Co (Fm-3m), (001) facet, slab thickness = 15.7 Å | PBEsol | vacuum work function 4.79 eV [observed: Co (fcc, Fm-3m): work function 5 eV]
BaMn2Sb2 (I4/mmm) | LDA (remark: not the ground state) | DOS near EF (about ±0.4 eV) 0.983 states/eV per atom | spin polarisation in the vicinity of the Fermi level -28.32 % | maximum atom-resolved spin moment 3.139 μ_B [observed: ordered moment 3.83 μB (tetragonal ThCr2Si2-type, single crystal, for Mn, 6 K, single-crystal neutron diffraction)]
SnMgO2 (P2_1/m), (010) facet, slab thickness = 7.0 Å | HSE06@PBE | electron affinity χ 2.60 eV
Ge4SiC3 (P3m1) | PBE | V/N 14.5 Å³/atom
hexagonal ZnS, (11-20) facet, slab thickness = 9.5 Å | PBE (remark: doubtful: it includes the strain energy of another functional's geometry) | γ_surf 0.47 J m-2
CdO (P4_2/mnm) | HSEsol | theoretical Eg (direct) 1.023 eV [observed: CdO (Fm-3m): smallest direct gap 2.26 eV (polycrystal, optical, degenerate n-type, annealed at 900 C, Burstein-shifted, photocurrent spectroscopy)]
HfZrTiN3 (P3m1), S incorporated on the N sublattice (next to 3 Hf and 3 Zr), S doping level: 8.33% | PBEsol | unit-cell edge length a 3.178 Å | c-axis length 7.744 Å | average distance from the dopant site to its 6 nearest neighbors 2.426 Å | change in cell volume per atom 4.018 %
Pd3PtGe2Si2 (Pm) | PBEsol | average bond length from Pt to its 10 closest atoms 2.682 Å | average bond length from Pd to its 10 closest atoms 2.690 Å
Bi2S2ICl (Pmn2_1) | PBE+D3(BJ) | V/N 27.5 Å³/atom
Ca6SiCO2 (Fm-3m) | PBEsol | bulk modulus K 69 GPa
Al3Ni2 (R-3m), (0001) facet, slab thickness = 9.9 Å | PET-OMat-S (machine-learned potential) | γ_surf 1.10 J m-2
PtNiCuAl3 (P4mm) | r2SCAN | DOS near EF (about ±0.2 eV) 0.279 states/eV per atom